Computed values

We ran r2SCAN+rVV10 on Cm2Ti2O5S2 (I4/mmm) and found that its calculated minimum direct band gap is 1.04 eV.
When rhombohedral TlCuP₂S₆ (R3, no. 146) is calculated with HSE, the calculated minimum direct band gap is 1.60 eV.
When monoclinic Li₂AgLuCl₆ (C2, no. 5) is calculated with HSE, the calculated minimum direct band gap is 5.39 eV.
We ran r2SCAN+rVV10 on orthorhombic Rb₂CoTe₂ (Ibam, no. 72) and found that its calculated minimum direct band gap is 1.47 eV.
When Be(BF4)2 (P4/ncc) is calculated with HSE, the calculated minimum direct band gap is 10.85 eV.
When ZrO2 (monoclinic, P21/c) is measured, the smallest direct gap is 5.3 eV (electron energy loss spectroscopy). When anatase-type ZrO₂ is calculated with HSE, the calculated minimum direct band gap is 5.78 eV.
When TlPrHgTe3 (Pnma) is calculated with HSE (remark: 4f levels left out), the calculated minimum direct band gap is 1.77 eV.
We ran HSE on ferroelectric Sn₂P₂S₆ and found that its calculated minimum direct band gap is 2.73 eV.
When orthorhombic BaTb₂O₄ (Pnma, no. 62) is calculated with HSE (remark: 4f levels left out), the calculated minimum direct band gap is 4.72 eV.
We ran HSE on monoclinic CsAuOF₂ (P2₁/m, no. 11) and found that its calculated minimum direct band gap is 3.00 eV and its mass density is 5.27 g/cc.
When Na2AuSb (Cmcm) is calculated with HSE, the calculated minimum direct band gap is 0.72 eV, the mass density is 5.80 g/cc and the energy relative to competing phases is -68 meV per atom.
When LiAlO2 (P63mc) is calculated with HSE, the calculated minimum direct band gap is 8.32 eV.
We ran HSE on orthorhombic FeTe (Cmme, no. 67) and found that its calculated minimum direct band gap is 1.13 eV.
When orthorhombic Rb₂PtAl₂S₅ (Imm2, no. 44) is calculated with HSE, the calculated minimum direct band gap is 3.51 eV.
We ran HSE on Bi2Al5Se8Br5 (P3m1) and found that its calculated minimum direct band gap is 0.77 eV.
We ran HSE on CeSnPN (R-3m) and found that its calculated minimum direct band gap is 0.86 eV.
When MnBO3 (C2/c) is calculated with HSE, the calculated minimum direct band gap is 2.91 eV and the mass density is 4.17 g/cc.
When YZnGaO4 (R3m) is calculated with HSE, the calculated minimum direct band gap is 4.27 eV, the mass density is 5.55 g/cc and the energy relative to competing phases is 42 meV per atom.
We ran HSE on triclinic SrOsO₄(OH)₂ (P1, no. 1) and found that its calculated minimum direct band gap is 2.85 eV.
When monoclinic HgB₂O₄ (P2₁/c, no. 14) is calculated with r2SCAN+rVV10, the calculated minimum direct band gap is 4.17 eV.
We ran r2SCAN+rVV10 on orthorhombic TlB₃O₅ (P2₁2₁2₁, no. 19) and found that its calculated minimum direct band gap is 4.79 eV.
When monoclinic PdGeF₈ (C2, no. 5) is calculated with r²SCAN, the calculated minimum direct band gap is 1.27 eV.
We ran HSE on orthorhombic TlCuHgTe₂ (Pnma, no. 62) and found that its calculated minimum direct band gap is 0.66 eV.
We ran HSE on rhombohedral Ba₂BiO₃I (R-3, no. 148) and found that its calculated minimum direct band gap is 4.79 eV.